## SrCaO$_{2}$ (I4$_{1}$/amd, No. 141), Cl$_{O}$
HSE06 results
remark: further charges may be stable
(+/0) charge transition level above the VBM: 5.00 eV
(+/0) charge transition level below the CBM: 0.02 eV

## Al$_{2}$GeSe (I-42d, No. 122), V$_{Ge}$, in the growth that favours it most
r2SCAN with HSE06 band edges results
remark: further charges may be stable
formation energy ΔE$_{f}$ with the Fermi level at the center of the bandgap: 2.66 eV

## Ag$_{3}$NbSe$_{2}$S$_{2}$(110) surface (Cmm2, No. 35), terminated by a half layer of Ag over Se, from the bulk band edges
r2SCAN+rVV10 results
E$_{vac}$ − E$_{CBM}$: 3.0 eV

## AsP (R3m, No. 160)
r2SCAN+rVV10 results
exfoliation energy normalised by in-plane area: 13.9 meV Å⁻²
energy cost per atom of exfoliating a layer: 79 meV per atom
E$_{exf}$ (unrelaxed layer): 30.4 meV Å⁻²
ΔV$_{vac}$ across the monolayer: 0.47 eV

## Gd0.5Y0.5TaO4 (C2/c), random alloy
r2SCAN results
E$_{mix}$: 0.7 meV per atom
symmetric Margules parameter W: 0.017 eV per shared site
net spin moment m$_{s}$: 0.00 μB/atom
ρ: 8.18 g/cc
excess volume relative to Vegard's law: 0.0 %

## Cd$_{4}$TeSe$_{3}$ (Pmm2, No. 25), Te$_{Cd}$, site 1a at 0 0 0
r2SCAN+rVV10 with HSE06 band edges results
unpaired electron number in the q = +2 state: 0.00
unpaired electron number in the q = +1 state: 1
unpaired electron number in the q = 0 state: 0.00

## alpha-quartz SiO$_{2}$ (P3$_{2}$21, No. 154), Mg$_{Si}$–Al$_{Si}$ pair
HSE06 results
(-/2-) charge transition level above the VBM: 3.36 eV
(-/2-) charge transition level below the CBM: 4.42 eV

## InGaZnO$_{4}$ (P2/m, No. 10), H$_{i}$–V$_{Ga}$ pair, an ordered alloy
r2SCAN results
remark: the host may rearrange around v_Ga–H_i(+1)
(+/2-) charge transition level above the VBM: 0.29 eV

## NaLi$_{3}$SiO$_{4}$ (I4$_{1}$/a, No. 88), Si$_{Li}$, site 16f at 0.03 0.09 0.56
r2SCAN with HSE06 band edges results
remark: further charges may be stable
(3+/+) charge transition level above the VBM: 3.98 eV
(3+/+) charge transition level below the CBM: 2.49 eV

## Ba(PF$_{6}$)F (P-1, No. 2), Ba$_{i}$
DD-RSH-CAM results
remark: further charges may be stable
(2+/0) charge transition level above the VBM: 7.51 eV
(2+/0) charge transition level below the CBM: 5.29 eV

## stannite Cu$_{2}$HgSnS$_{4}$(101) surface, terminated by a half layer of Hg over S
r2SCAN results
outward relaxation of surface Hg atoms relative to the slab center: -0.96 Å

## 3R-MoSe$_{2}$, F$_{Se}$, site 3a at 0 0 0.25
r2SCAN+rVV10 with HSE06 band edges results
ZPL energy for hole capture by the 0 charge state: 0.77 eV
relaxation energy for hole capture in charge state 0: 0.37 eV
avg. phonon energy (h⁺ capture at q = 0): 21 meV
lower bound on the HR factor for hole capture at charge 0: 17.3
ΔE$_{b}$ (classical, nonradiative hole capture, q = 0): 0.11 eV
peak emission energy E$_{em}$ for hole capture at charge 0 (if radiative): 0.40 eV

## MgZnCoF$_{6}$(11-20) surface (P-31c, No. 163), terminated by 3 F over MgZnCo
r2SCAN+U results
surface energy σ: 0.7 J/m²

## Ge$_{3}$F$_{8}$ (P2$_{1}$/c, No. 14), electron trapped by its own lattice distortion
r2SCAN+rVV10 results
self-trapping energy E$_{ST}$: 1.62 eV
level position below the CBM: 4.03 eV
distortion energy E$_{dist}$: 2.41 eV
hopping barrier: 0.88 eV

## ThCr2Si2-type SrCo$_{2}$Si$_{2}$(101) surface, terminated by Si over Co
r2SCAN results
surface energy σ: 1.6 J/m²

## Y$_{3}$Al$_{5}$O$_{12}$ garnet, Ru$_{Y}$
DD-RSH-CAM results
(3+/2+) charge transition level above the VBM: 0.16 eV
(3+/2+) charge transition level below the CBM: 7.99 eV
(2+/+) charge transition level above the VBM: 1.82 eV
(2+/+) charge transition level below the CBM: 6.33 eV
(+/0) charge transition level above the VBM: 2.88 eV
(+/0) charge transition level below the CBM: 5.26 eV

## BaAl(BO3)F2 (P-62c), Be on B's site
r2SCAN with HSE06 band edges results
remark: further charges may be stable
FWHM at room temperature of the luminescence from electron capture by a centre of charge 0: 0.77 eV

## LiGaSi$_{2}$O$_{6}$ (C2/c, No. 15), Mg$_{Ga}$
r2SCAN with HSE06 band edges results
remark: further charges may be stable; The perfect crystal gains by a distortion that a defect or a carrier set off in another calculation, so it is probably unstable at 0 K, and these numbers are for the undistorted form
FWHM at room temperature of the luminescence from electron capture by a centre of charge 0: 0.85 eV

## tetragonal SrRuO$_{3}$ (I4/mcm, No. 140)
r2SCAN results
magnetic moment: 0.4 μB/atom
expt.: SrRuO3 (orthorhombic perovskite, Pnma): saturation moment per atom 0.32 μB (single crystal, magnetization)

## BaSrMgSi$_{2}$O$_{7}$ (P2$_{1}$, No. 4), Li$_{Mg}$
r2SCAN with HSE06 band edges results
remark: further charges may be stable
FWHM at room temperature of the luminescence from electron capture by a centre of charge 0: 0.83 eV

## CaLa$_{2}$Ag$_{3}$(100) surface (P4/mmm, No. 123), terminated by a half layer of Ag over CaLa$_{2}$
r2SCAN results
vacuum work function: 3.5 eV

## HfTiO$_{4}$(100) surface (I4$_{1}$md, No. 109), terminated by O over HfTiO$_{2}$, from the bulk band edges
r2SCAN results
ionization potential (IP): 7.4 eV

## β-Si$_{3}$N$_{4}$, Si$_{N}$–Mg$_{Si}$ pair
HSE06 results
total magnetic moment in charge state +3: 0 μB
total magnetic moment in charge state +1: 0 μB
total magnetic moment in charge state 0: 1 μB
total magnetic moment in charge state -1: 0 μB
total magnetic moment in charge state -2: 1 μB
total magnetic moment in charge state -3: 0 μB

## stannite Cu$_{2}$CdSnSe$_{4}$ (I-42m, No. 121), Sb$_{Sn}$, in the growth that favours it most
r2SCAN with HSE06 band edges results
ΔE$_{f}$(q = +1) with the Fermi energy at the VBM: 0.25 eV
ΔE$_{f}$(q = 0) with the Fermi energy at the VBM: 0.82 eV
ΔE$_{f}$(q = -1) with the Fermi energy at the VBM: 1.75 eV

## CHKN2 (P212121), (011) surface, ending in H over NH, from the bulk band edges
r2SCAN+rVV10 results
E$_{vac}$ − E$_{CBM}$: 0.6 eV

## CaNiH$_{3}$BP$_{2}$O$_{10}$(11-1) surface (C2/c, No. 15), terminated by O over H (out of HO) and BO$_{2}$, from the bulk band edges
HSE06 results
ionization potential (IP): 7.9 eV

## Sr6NbO8 (Fm-3m), (111) surface, ending in half a plane of Sr over O, from the bulk band edges
HSE06 results
ionization potential (IP): 3.2 eV

## In$_{4}$Se$_{3}$S (Pmn2$_{1}$, No. 31)
r2SCAN+rVV10 results
exfoliation energy normalised by in-plane area: 11.7 meV Å⁻²
energy cost per atom of exfoliating a layer: 38 meV per atom
exfoliation energy for a more favorable stacking order: 24.9 meV Å⁻²
monolayer ionization potential: 5.28 eV

## CaCu$_{2}$O$_{3}$(110) surface (Pmmn, No. 59), terminated by a half layer of O over Cu, O and Ca, from the bulk band edges
r2SCAN results
E$_{vac}$ − E$_{CBM}$: 4.4 eV

## trirutile Li$_{2}$TiF$_{6}$(110) surface, terminated by F over 2 F
r2SCAN results
outward relaxation of surface F atoms relative to the slab center: 0.00 Å

## Ta4Pd3Te16 (C2/m)
r2SCAN+rVV10 results
calculated E$_{g}$ (1L): 0.00 eV

## RbAuSe (Cmcm), interstitial H
r2SCAN+rVV10 with HSE06 band edges results
(+/0) charge transition level above the VBM: 1.10 eV
(+/0) charge transition level below the CBM: 1.55 eV
(0/-) charge transition level above the VBM: 1.20 eV
(0/-) charge transition level below the CBM: 1.46 eV